crystal & space group & case & theory & remark & result & experimental value \\
\hline
CaAgAs & I4/mmm & using the CaLiAs cell parameters & OFR2 & - & calculated band gap 0.00 eV & - \\
LaTaO4 & C2/m & - & r²SCAN+D3(BJ)-ATM & - & mean atomic volume 16.6 Å³/atom & LaTaO4 (Cmc21): volume 13.70 Å³/atom (diffraction) \\
Co3Sn2Ge2 & Immm & - & PBEsol+DMFT & - & largest local d moment surviving at long times in the paramagnet 0.304 μ_B; largest instantaneous d-shell moment m_inst 1.378 μ_B; quasiparticle mass enhancement factor m*/mb 1.474 & - \\
SrTlO6I & P312 & - & r²SCAN & - & ΔEf -1.23 eV atom⁻¹ & - \\
Cd3ZnS2Te2 & P3m1 & at 6 GPa & r²SCAN & - & calculated band gap 0.62 eV & - \\
Ta5Co & Cmmm & - & HSE & - & ΔEf -0.04 eV atom⁻¹ & - \\
ZrBiSe & Immm & using the ZrSbSe cell parameters & optB88-vdW & - & density of electronic states g(E) within roughly 0.2 eV on either side of the Fermi level 0.213 states/eV per atom & - \\
Ga4AlAs5 & I-4 & - & r²SCAN & - & ΔEf -0.49 eV atom⁻¹ & - \\
Mo2Si & I4/mcm & - & vdW-DF3-opt1 & - & mean atomic volume 14.4 Å³/atom & - \\
Sb2AlP2As & P-3m1 & - & LDA & doubtful: it includes the strain energy of another functional's geometry & ΔEf -0.04 eV atom⁻¹ & - \\
LaAg2Al3 & P6/mmm & - & HSE & - & density of electronic states g(E) within roughly 0.2 eV on either side of the Fermi level 0.255 states/eV per atom; G_VRH 52.85 GPa; isotropic Young's modulus in the Voigt–Reuss–Hill (VRH) scheme 131.4 GPa; elastic tensor component C11 147.0 GPa; elastic tensor component C12 55.14 GPa; elastic tensor component C13 48.69 GPa & - \\
CaRh2O6 & P-31m & - & TASK & - & density of electronic states g(E) within roughly 0.2 eV on either side of the Fermi level 0.488 states/eV per atom; spin polarisation near the Fermi level -72.46 %; max. atomic spin moment ms 1.042 μ_B & - \\
Hg4S3Te & Pmn21 & - & HISS+SOC & - & effective mass of electrons 0.06 m_0 & - \\
LaTiGaGe2 & I-4m2 & - & HSE & doubtful: the average over energy may be far from the value at the Fermi level itself, and can even change the other way & density of electronic states g(E) within roughly 0.2 eV on either side of the Fermi level 0.446 states/eV per atom & - \\
KAgSe & P63/mmc & - & r²SCAN0 & - & calculated direct band gap 1.964 eV & - \\
Ca2CoNiIn4 & Amm2 & using the Ca2NiAuIn4 cell parameters & r²SCAN & - & total magnetic moment per atom 0.19 Bohr magnetons per atom & - \\
PtIn6 & P4/mmm & - & BEEF-vdW & - & ΔEf -0.12 eV atom⁻¹ & - \\
Zr4SiC2S & P-6m2 & - & r²SCAN & - & mean atomic volume 15.9 Å³/atom & - \\
Sc4CS3 & Cmmm & - & PET-MAD-S 1.6 (machine-learned potential) & - & ΔEf -1.89 eV atom⁻¹ & - \\
ilmenite CoVO3 & R-3 & - & r²SCAN & - & frequency of the lowest Γ-point optical mode (negative values denote imaginary frequencies) -1087 1/cm & - \\
Ag2ZnSiSTe3 & Cm & - & PBEsol+D3(BJ) & doubtful: it includes the strain energy of another functional's geometry & ΔEf -0.10 eV atom⁻¹ & - \\
Si3C & C2/m & - & GGA-PBEsol & - & frequency of the lowest Γ-point optical mode (negative values denote imaginary frequencies) -55.14 1/cm & - \\
LaYCo & Immm & at 6 GPa & GGA-PBEsol & - & frequency of the lowest Γ-point optical mode (negative values denote imaginary frequencies) 64.26 1/cm & - \\
MgNdCo2P2 & P-3m1 & - & PBEsol+SOC & - & density of electronic states g(E) within roughly 0.2 eV on either side of the Fermi level 1.059 states/eV per atom; max. atomic spin moment ms 2.942 μ_B; largest absolute orbital contribution to an atom's magnetic moment 2.012 μ_B & - \\